When hexagonal PbSnSSe (No. 187) (P = 2 GPa) is calculated with rev-vdW-DF2, the volume is 32.0 Å³/atom. When cubic MnTe (No. 225) is calculated with PBEsol (remark: not the ground state), the density is 6.955 g/cm³, the mean distance to the nearest neighbour is 2.793 Å, the lattice constant a is 5.586 Å and the mean distance from the Mn site to its 6 nearest neighbours is 2.793 Å. In experiments on MnTe (hexagonal, P63/mmc), the density is 6 g/cm³ (298 K). When tetragonal Mg₂CdZnSe₄ (No. 99) is calculated with RPBE+D3+U (remark: doubtful: the gap is so narrow that the bands may be inverted), the mean electron effective mass is 0.21 m_e. We ran PBEsol on hexagonal WN (No. 194) and found that its volume is 9.9 Å³/atom. In the lab, WN (P-6m2) shows a volume of 10.23 Å³/atom (diffraction). We ran PBE on tetragonal ZrGeO₄ (No. 119) (P = 8 GPa) and found that its hole mass (harmonic mean over directions) is 4.358 m_e. We ran PBEsol on orthorhombic AgFeF₄ (No. 65) (-1.5% [100] uniaxial strain, lateral dimensions fixed) and found that its net magnetic moment is 0.00 μB/atom. We ran GW (G₀W₀@PBE) on monoclinic HfZrO₄ (No. 7) and found that its calculated band gap is 5.42 eV. When trigonal GeSi₂ (No. 156) is calculated with PBE, the volume is 21.5 Å³/atom. We ran PET-OMAD-S (machine-learned potential) on orthorhombic TiIr₂NbO₈ (No. 65) and found that its volume is 10.8 Å³/atom. We ran MACE-MPA-0 (machine-learned potential) on trigonal Sn₂GeSeTe₂ (No. 156) and found that its volume is 30.1 Å³/atom. When Hf3Nb2N5 (R-3m) is calculated with SevenNet-0 (machine-learned potential), the volume is 11.5 Å³/atom. When monoclinic Zr₂NbWC₄ (No. 12) (under uniaxial strain of +2.4% in the [100] direction) is calculated with PBEsol, the volume is 11.7 Å³/atom. When orthorhombic Ta₃SbSe₁₆I₂ (No. 22) (with the lattice vectors of Ta₃NbSe₁₆I₂) is calculated with PBEsol, the mean distance to the nearest neighbour is 2.540 Å and the mean distance from the Sb site to its 8 nearest neighbours is 2.837 Å. When monoclinic Ru₂GeSi (No. 4) ((001) biaxial strain, ε = +1%) is calculated with PBEsol (remark: doubtful: the gap is so narrow that the bands may be crossed or inverted), the calculated band gap is 0.10 eV. Measurements on unstrained RuSi0.5Ge0.5 (alloy, P213) find a band gap of 0.2 eV (electrical transport). We ran PBEsol on monoclinic YInGaP₃ (No. 12) and found that its mean distance from the P site to its 6 nearest neighbours is 2.715 Å. When orthorhombic YTi₂CoH₆ (No. 38) is calculated with MACE-MPA-0 (machine-learned potential), the formation energy is -0.38 eV/atom.